First-principles data

formula & space group & case & theory & cell volume per atom [Å3/atom] & lab value \\
\hline
CGe₇ & #8 & - & HSE & 19.8 & - \\
Cd3HgS2Te2 & P3m1 & at 6 GPa & Stillinger-Weber (force field) & 26.2 & - \\
cadmium selenide & #160 & - & SCAN+rVV10 & 28.4 & CdSe (P63mc): volume = 28.05 Å³/atom (diffraction) \\
CaZnO2 & Cmcm & - & DFT-LDA & 11.8 & - \\
Ag5Ge & Amm2 & - & HSE12 & 17.6 & - \\
potassium oxide & #62 & - & r²SCAN & 19.8 & K2O (Fm-3m): volume = 22.22 Å³/atom (diffraction) \\
LiSb₃Ti₂ & #115 & - & OFR2 & 20.0 & - \\
HI₂Rb & #140 & - & r²SCAN & 38.2 & - \\
AlBr₅Cs₂FNa & #107 & - & DFT-LDA & 27.5 & - \\
ordered Mg₀.₅Cd₀.₂₅Zn₀.₂₅Se & #156 & - & PBEsol+D3(BJ) & 25.4 & - \\
Ga₃Sb₂ & #164 & - & PET-MAD-S 1.6 (machine-learned potential) & 24.8 & - \\
Hg₂SSeTeZn & #4 & - & Stillinger-Weber (force field) & 26.9 & - \\
AlAu₂BaGe & #22 & - & rev-vdW-DF2 & 23.5 & - \\
LaRu₂Sb₂ & #139 & - & PET-OMat-S (machine-learned potential) & 22.3 & - \\
F₆KRh & #148 & - & GGA-PBEsol & 14.8 & - \\
C₂SiTi & #115 & uniaxial strain ε = -1.5% along [110] & PET-MAD-S 1.6 (machine-learned potential) & 11.6 & - \\